Simulation summary

triclinic Au4Mg4Ba5 [P-1], Ca-for-Mg substitution, 1 of 8 replaced by GGA-PBEsol => electronic DOS in a window of about ±0.4 eV centered on the Fermi energy 0.779 states/eV per atom
rhombohedral Zn3Hg2Se3Te2 [R3m] by r2SCAN+rVV10 => calculated VBM–CBM gap 0.00 eV
B4CO4, (110) film, about 12 Å thick (on the ordered crystal's own axes), with S for the outermost O by HSE => E_vac − E_CBM 3.65 eV
hexagonal AgCa2 [P-62m] by rMS-RPBEl => electronic DOS in a window of about ±0.4 eV centered on the Fermi energy 0.675 states/eV per atom
monoclinic Zr3HfSb2P2 [Cm] by r²SCAN => electronic DOS in a window of about ±0.4 eV centered on the Fermi energy 0.292 states/eV per atom
(110) tetragonal Al3Ni2Mn surface [P4/mmm], film thickness 4.0 Å by DFT-LDA => total magnetic moment per atom 0.57 μB per atom
(110) tetragonal Cu5Pd4 surface [I4/mmm], film thickness 11.3 Å by WC => surface energy per unit area 2.01 J/m2
(110) tetragonal Au4ZrSc5 surface [P4/mmm], film thickness 9.3 Å by r²SCAN => calculated VBM–CBM gap 0.00 eV
tetragonal MoLa2O6 [I4_1/acd] by r²SCAN => calculated maximum bandgap in the neighbourhood of the Fermi energy 3.054 eV, calculated energy gap between occupied and unoccupied states 3.054 eV [measured: optical gap 3.65 eV (at an unstated temperature, by reflection spectroscopy, on a powder)]
orthorhombic Tl3Sr5 [Fmmm], neutral Tl-site vacancy (site 1 of 3), in the thallium-rich limit, using a cell of 32 atoms by AM05 (remark: doubtful: it includes the strain energy of another functional's geometry) => formation enthalpy 1.81 eV
(001) tetragonal AlIr8 surface [I4/mmm], film thickness 7.7 Å by DFT-LDA => WF 5.23 eV
WSSe [Pm], sheet, 2 layers by GLLB-SC => electron effective mass m* 0.40 m₀